tetragonal ZnBa2Br4F2 (P-4m2, tetragonal); r2SCAN; density ρ 4.74 g/cc; formation energy with respect to competing phases 54 meV per atom; cohesive energy of the solid 3.99 eV atom⁻¹
tetragonal Mn4BaO8 (I4/m, tetragonal); r2SCAN; magnetic moment 0.00 μB/atom
tetragonal FeSr2O3Cl (I4mm, tetragonal); r2SCAN+U; maximum on-site magnetic moment 3.70 Bohr magnetons; saturation magnetization 0.00 T; energy of the lowest non-ferromagnetic order relative to the ferromagnetic state -188 meV per magnetic atom [expt.: FeSr2O3Cl (P4/nmm): ordered moment 3.93 μB (for Fe, at 4 K, by neutron diffraction, on a powder)]
hexagonal Ta3RuS6 (P6_322, hexagonal); r2SCAN; mean atomic volume 17.1 Å³ per atom
Sc4(SO3)(SO4)5 (P1), gap: HSE06, wavelength: 589, thickness: 500; r2SCAN with independent particles and HSE06's gap, at long wavelengths; independent-particle refractive index in the long-wavelength limit 1.61; zero-frequency birefringence at the independent-particle level 0.040
tetragonal LaCa2H7 (I4/mmm, tetragonal); r2SCANh; magnetic moment 0.00 μB/atom
hexagonal SnHgCs2 (P-62m, hexagonal); HSE06; calculated band gap E_g 0.00 eV
orthorhombic Ru2BP (Pmn2_1, orthorhombic); r2SCAN; bulk elastic modulus 266 GPa
orthorhombic BaNaAs (Pnma, orthorhombic); r2SCAN+rVV10; ε(0) 18.4
tetragonal Nb2TiHfGe (I-4m2, tetragonal); r2SCAN; enthalpy of formation -0.39 eV atom⁻¹
LiNbO3-type OsLiO3; r2SCAN; calculated direct gap E_g^dir 0.88 eV
rhombohedral Ru2MgY2H12 (R3m, rhombohedral); the learned potential PET-MAD, at its own relaxed structure and not DFT's; V (MLIP-relaxed) 9.67 Å³ per atom; ML-potential formation energy at its own relaxed geometry -0.576 eV atom⁻¹; energy above hull after MLIP-only relaxation -125 meV per atom
orthorhombic Gd2B4C (Immm, orthorhombic); r2SCAN; enthalpy of formation -0.58 eV atom⁻¹
triclinic LaSbB2O6 (P-1, triclinic); PBE; enthalpy of formation -2.43 eV atom⁻¹
tetragonal RhBaGe3 (I4mm, tetragonal); r2SCAN; enthalpy of formation -0.59 eV atom⁻¹
trigonal HfCs2F6 (P-3m1, trigonal); r2SCAN; mean atomic volume 19.5 Å³ per atom [expt.: volume 19.65 Å³/atom (diffraction)]
cubic LiF (Pm-3n, cubic); r2SCAN; density ρ 1.77 g/cc; formation energy with respect to competing phases 76 meV per atom; cohesive energy of the solid 4.32 eV atom⁻¹ [expt.: LiF (Fm-3m): cohesive energy 849 kJ/mol (enthalpy of atomization); LiF (phase not stated): density 2.64 g/cm³ (single crystal, 4 K)]
Li2PaF7 (R3m); r2SCAN; enthalpy of formation -3.64 eV atom⁻¹
Y2NiGe6 (Amm2); r2SCAN; mean atomic volume 19.1 Å³ per atom
orthorhombic Ir4U3Ge4 (Immm, orthorhombic); r2SCAN; enthalpy of formation -0.68 eV atom⁻¹
tetragonal HfBaN2 (P4/nmm, tetragonal); r2SCAN; mean atomic volume 17.9 Å³ per atom
K3OsN3 (C2/m); r2SCAN+rVV10; enthalpy of formation -0.18 eV atom⁻¹
LiMnRuBr6 (P312); r2SCAN+U+rVV10; enthalpy of formation -0.90 eV atom⁻¹
hexagonal NiScP (P-6m2, hexagonal); r2SCAN; density ρ 5.03 g/cc; cohesive energy of the solid 5.28 eV atom⁻¹; DOS at the Fermi level 0.46 per eV per atom